PET-OMat-S (machine-learned potential) gives ordered AlP0.5As0.5 (R3m) a volume of 22.2 Å³ per atom.
GW (G₀W₀@PBE) predicts that FeSbS (P2_1/c) has a computed band gap of 0.94 eV.
PBE+D3 predicts that ordered K0.5Na1.5Se (C2/m) (remark: doubtful) has a hole mass (harmonic mean over directions) of 1.702 m_e.
GGA-PBEsol gives a wurtzite InSb(10-10) slab (P6_3mc) (11.9 Å thin film) an ionization energy of 4.55 eV. Experimentally, InSb (F-43m) has an ionisation energy of 4.77 eV.
GGA-PBEsol gives Sr3CdIn2Al6Sb3 (P31m) a formation energy of -0.19 eV per atom.
DFT-LDA predicts that zinc blende InP has a bulk modulus of 71 GPa. Experiment gives it a bulk modulus of 71.1 GPa.
GGA-PBE predicts that a Cs2ZrPAs(010) slab (Immm) (8.0 Å thin film) has a work function of 2.89 eV.
DFT-LDA predicts that a FePtGa2(110) slab (P4/mmm) (8.4 Å thin film) (remark: doubtful) has a density of states within about 0.2 eV of the Fermi level of 0.853 states/eV per atom.
PBE+D3(BJ) predicts that the point defect Co_In in ordered In0.5Ga0.5Se (R3m) (1 out of 7) has a lattice constant a of 3.885 Å, a lattice constant c of 23.98 Å, a mean distance from the doped site to its 4 nearest neighbours of 2.340 Å and a change in volume per atom of -2.028 %.
DFT-LDA gives W2Ta2S3Te5 (P3m1) a density of states within about 0.4 eV of the Fermi level of 0.528 states/eV per atom.
r²SCAN+D3(BJ) predicts that a 2D sheet of HfZr2SnS8 (Cm) (number of layers: 2) has a cleavage energy of 0.33 J/m².
GGA-PBE gives the (11-20) surface of CdZnSeTe (P3m1) (8.7 Å film) a surface energy of 0.08 J/m².
r²SCAN gives the point defect As_i^× in Ta2Nb4AsP5 (Cm) (36 atoms per supercell) a largest shift of a host atom of 1.874 Å.
DFT-LDA gives an ordered ZrGe0.5Si1.5(001) slab (C2/m) (22.3 Å thin film) a work function of 4.25 eV.
WC predicts that O substituting for N (next to 1 Hf and 3 Si) in HfGeSi4N8 (F-43m) (12.5% O) has a computed widest gap near the Fermi level of 1.983 eV and a computed gap between filled and empty levels of 0.000 eV.
DFT-LDA predicts that an ordered Al0.75In0.25(100) slab (I4/mmm) (10.5 Å thin film) has a density of states within about 0.2 eV of the Fermi level of 0.466 states/eV per atom.
r²SCAN+D4 gives a 2D sheet of ordered InSe0.75S0.25 (Pmn2_1) (number of layers: 2) an electron effective mass of 0.19 electron masses.
PBE+D4 predicts that the (100) surface of Au3Bi (Pmmn) (4.6 Å film) has a work function of 5.06 eV.
GGA-PBEsol gives a CuAu-type NaBi(110) slab (12.0 Å thin film) (remark: doubtful) a density of states within about 0.2 eV of the Fermi level of 0.606 states/eV per atom.
DFT-LDA predicts that the (100) surface of CoFe (Cmmm) (4.2 Å film) has a density of states within about 0.2 eV of the Fermi level of 1.427 states/eV per atom and a largest spin moment on one atom of 3.077 μB.
GGA-PBEsol predicts that beta-Co has a volume of 10.4 Å³ per atom. Experiment gives it a volume of 11.17 Å³/atom (diffraction).
r²SCAN gives the point defect V_Ir^× in LaIrSi3 (I4mm) (25 atoms per supercell) a density of states within about 0.4 eV of the Fermi level of 0.322 states/eV per atom.
DFT-LDA gives the (11-20) surface of Mg3SSe2 (P3m1) (8.3 Å film) (remark: doubtful: it includes the strain energy of another functional's geometry) a surface energy of 0.62 J/m².
SCAN gives the point defect P_C (next to 3 Ti and 3 Zr) in ZrTi2C3 (P-3m1) (1 out of 12) (remark: doubtful: it includes the strain energy of another functional's geometry) a substitution energy of 0.68 eV.